Calculated properties

chalcopyrite CuInTe2, -2.25% strain along [001], no Poisson relaxation by r2SCAN0 → theoretical lowest direct bandgap 1.911 eV; vs experiment: unstrained CuInTe2 (I-42d): band gap 1.06 eV
CsKRhF6 in No. 156 by r²SCAN (remark: doubtful) → cell length c 4.870 angstrom
Au6InGe in No. 65 by r²SCAN → crystallographic density Dx 15.40 g/cm^3, avg. NN distance rNN 2.809 angstrom
MnCu4Hg5 in No. 123, biaxial ε∥ = -1.2%, (001) plane by r²SCAN → strain along the (001) plane normal 1.485 %
Ba3CaRh2O8 in P-3m1 by HSE → maximum local spin moment 0.591 Bohr magnetons
Zn2GaBiO6 in No. 146 by GGA-PBEsol → minimum optical phonon frequency ω_min at the Γ point (imaginary modes negative) 108.3 cm⁻¹
SrSnTi2O6 in No. 146, same cell size and shape as SrSnHf2O6 by LDA+U → harmonic mean of the directional hole effective masses 1.210 m₀
LiLaS2 in No. 166 by WC → atomic volume 22.3 Å3/atom
LaScAl2O6 in P4/mmm, +1.5% shear strain between [100] and [001] by AM05 → harmonic mean of the directional hole effective masses 0.766 m₀, strain energy 0.934 meV per atom, stress in shear 1.982 GPa
AuRhO2 in No. 194 by r2SCANh → theoretical lowest direct bandgap 2.444 eV
SnO2 in Fd-3m, -3.6% uniaxial strain along [110] by PBEsol+D3(BJ) → theoretical band-gap energy 2.00 eV; vs experiment: unstrained SnO2 (rutile, P42/mnm): band gap 3.7 eV
TiFe4Zn in No. 216, biaxial ε∥ = +1.6%, (110) plane by GGA-PBEsol (remark: doubtful) → atomic volume 12.2 Å3/atom
C4H11NO2Te in No. 31 by r2SCAN+D3(BJ) → theoretical lowest direct bandgap 3.104 eV
Zr4Ti4CuAg3 in No. 107 by rVV10 → electronic density of states near the Fermi level (within about 0.4 eV) 0.981 states/eV per atom
Co2B in No. 140, at 5 GPa by r²SCAN → unit-cell parameter a 4.895 angstrom, cell length c 4.228 angstrom, crystallographic density Dx 8.434 g/cm^3, avg. NN distance rNN 2.105 angstrom, d_min(Co–first shell) 2.105 angstrom, longest center-to-vertex distance in the Co coordination polyhedron 2.681 angstrom; vs experiment: Co2B (CuAl2 type (C16), I4/mcm) at ambient pressure: a = 5.01, c = 4.21 Å; Co2B (I4/mcm) at ambient pressure: density 8100 kg/m³
ZrSi2 in No. 180 by r²SCAN → bulk modulus B 136 GPa